DFT results

| formula | space group | case | measured | functional | remark | result |
|---|---|---|---|---|---|---|
| YAlO3 | #155 | - | - | PET-OMAD-S (machine-learned potential) | without LO-TO splitting | highest-frequency Γ mode without LO–TO splitting 688 cm^-1 |
| Ca2Y2AgAuTe6 | #38 | - | - | PET-OMat-S+D3(BJ) (machine-learned potential) | - | atomic volume 28.0 Å³ per atom |
| antiperovskite Ca3AuN | - | +1.2% uniaxial strain along [001] | unstrained Ca3AuN (Pm-3m): volume = 22.42 Å³/atom (diffraction) | PET-MAD-S 1.6 (machine-learned potential) | - | atomic volume 22.3 Å³ per atom |
| Ti4MoCu3 | #123 | on the lattice of Ti4MoRu3 | - | PBEsol | - | density of states N(E) averaged over approximately EF ± 0.2 eV 1.051 states/eV per atom; near-EF spin polarization 3.26 %; highest spin magnetic moment among all atomic sites 0.559 Bohr magnetons |
| uzonite (As4S5) | - | - | - | HISS+SOC | - | calculated min. direct gap 2.873 eV |
| Mg3RhCu2 | #164 | - | - | r²SCAN | - | c-axis resistivity scaling figure of merit (ρ0λ) 8.878 10⁻¹⁶ Ω m² |
| PtGe | #44 | - | PtGe (Pnma): volume = 16.14 Å³/atom (diffraction) | PBEsol | - | atomic volume 18.7 Å³ per atom |
| Rh2CdGa3 | #69 | - | - | r²SCAN | without LO-TO splitting | highest-frequency Γ mode without LO–TO splitting 291 cm^-1 |
| Au4Si | #121 | -1.5% uniaxial strain along [110] | - | r²SCAN | - | lowest zone-centre optic mode frequency (negative when imaginary) 30.09 cm^-1 |
| RuPtO4 | #65 | - | - | HSE12s+SOC | doubtful | calculated min. direct gap 1.719 eV |
| K2ZnSnBi2 | #156 | - | - | r²SCAN | - | lowest zone-centre optic mode frequency (negative when imaginary) 13.62 cm^-1 |
| Sr3BPO3 | #194 | - | a = 5.259, c = 12.706 Å (diffraction) | r²SCAN | - | volumetric mass density 3.833 g/cm3; average nearest-neighbor distance 2.047 angstrom; a 5.262 angstrom; lattice parameter c 12.74 angstrom; average Sr-site bond length (first coordination sphere) 2.579 angstrom |